DFT results

HfTaC2 (P4/mmm) by MACE-MPA-0 (machine-learned potential) -> shear modulus (Hill average) 230.5 GPa, Young's modulus (Hill average) 560.5 GPa, elastic constant C11 633.8 GPa, elastic constant C12 214.1 GPa, elastic constant C13 145.6 GPa, elastic constant C33 679.3 GPa [lab value: HfTaC2 (alloy, Fm-3m): Young's modulus = 549 GPa (95.7% dense)]